NbNi3 (Pmmn): calculated and measured properties

Formation energy
- lab: -130 kJ/mol, or -0.33 eV per atom (formation enthalpy, give or take 0.049, by calorimetry)
- lab: -127.2 kJ/mol, or -0.3296 eV/atom (formation enthalpy, powder, calorimetry)
- calculated, DFT-HSE06: -0.232 eV/atom
- calculated, DFT-PBE: -0.315 eV/atom
- calculated, DFT-PBEsol: -0.333 eV/atom
- calculated, DFT-r2SCAN: -0.281 eV/atom
- calculated, PBE0: -0.233 eV/atom
- calculated, r2SCAN+D4: -0.277 eV/atom
- calculated, r2SCAN+rVV10: -0.285 eV/atom
- calculated, PW91: -0.325 eV/atom
- calculated, optB88-vdW: -0.327 eV/atom
- calculated, RPA, on the r2SCAN structure: -0.27 eV/atom
- calculated, BLYP: -0.313 eV/atom
- calculated, revPBE: -0.303 eV/atom
- calculated, DFT (LDA): -0.362 eV/atom
- calculated, MS2: -0.262 eV/atom

Volume
- lab: 12.44 Å³/atom (diffraction)
- lab: 12.32 Å³/atom (diffraction)
- calculated, DFT-r2SCAN: 12.04 Å³/atom
- calculated, SCAN: 11.9 Å³/atom
- calculated, rev-vdW-DF2: 12.18 Å³/atom
- calculated, r2SCAN0: 11.73 Å³/atom
- calculated, DFT-PBE: 12.4 Å³/atom
- calculated, PBE0: 11.93 Å³/atom
- calculated, DFT-PBEsol: 11.89 Å³/atom
- calculated, rVV10: 12.63 Å³/atom
- calculated, AM05: 11.86 Å³/atom
- calculated, BEEF-vdW: 12.58 Å³/atom
- calculated, vdW-DF2: 13.32 Å³/atom
- calculated, DFT-HSE06: 11.94 Å³/atom
- calculated, DFT (LDA): 11.58 Å³/atom
- calculated, PET-OMATPES (a learned potential that was trained on r2SCAN), at its own relaxed structure and not DFT's: 12.14 Å³/atom